Simulation summary

[r2SCAN meta-GGA] Bi2O3 (space group R-3c, no. 167): volume = 16 Å³ per atom [measured: Bi2O3 (P-421c): volume = 16.91 Å³/atom (diffraction)]
[r2SCAN meta-GGA] AuNiSn2 (space group P-3m1, no. 164): volume = 20 Å³ per atom